According to GGA-PBEsol, CoGeNiSi (Pmm2) (under uniaxial strain of +2.4% in the [001] direction) has an average volume per atom of 11.9 Å³ per atom.
At the rev-vdW-DF2 level, Sc3Al2InN6 (scandium aluminum indium nitride) (P31m) shows an average volume per atom of 13.2 Å³ per atom.
According to MACE-MPA-0 (machine-learned potential), TaVWC3 (tantalum vanadium tungsten carbide) (Imm2) has an average volume per atom of 10.3 Å³ per atom.
According to DFT-LDA, Ga3Al2P5 (gallium aluminum phosphide) (Cm) has an average volume per atom of 19.9 Å³ per atom.
According to PBE+D3(BJ), NbMoS2Se2 (P3m1) has an average volume per atom of 19.1 Å³ per atom.
When PbSe (Fm-3m) is measured, the volume is 28.71 Å³/atom (diffraction). According to GGA-PBEsol, B1 PbSe has an average volume per atom of 28.4 Å³ per atom.
At the PBE+D3(BJ) level, NbS2Se2W (P-6m2) (pressurized to 1 GPa) shows an average volume per atom of 18.8 Å³ per atom.
According to DFT-LDA, zinc-blende GeSi (F-43m) (-1% equibiaxial strain in (001)) has an average volume per atom of 20.5 Å³ per atom.
In experiments on InN (P63mc), the volume is 15.39 Å³/atom (diffraction). According to GFN1-xTB (tight binding), rock-salt InN has an average volume per atom of 14.3 Å³ per atom.
According to PBE+U, LiTi2MnF10 (Fdd2) has an average volume per atom of 14.2 Å³ per atom.
Measurements on TiO2 (P42/mnm) find a volume of 10.39 Å³/atom (diffraction). At the DFT-LDA level, TiO2 (P42/nmc) shows an average volume per atom of 9.4 Å³ per atom.
At the PET-OMat-S (machine-learned potential) level, PtPdSi (platinum palladium silicide) (F-43m) shows an average volume per atom of 15.7 Å³ per atom.
According to PET-MAD-S 1.6 (machine-learned potential), CdSeTeZn (P3m1) has an average volume per atom of 28.7 Å³ per atom.
According to DFT-LDA, AuInSe2 (P-4m2) has an average volume per atom of 27.1 Å³ per atom.
At the rev-vdW-DF2 level, MoReS3Se (Pmm2) (under uniaxial strain of +0.8% in the [010] direction) shows an average volume per atom of 18.3 Å³ per atom.
According to GGA-PBEsol, ScMnSi (P-62m) (spins alternating (0001) planes) has an average volume per atom of 15.1 Å³ per atom.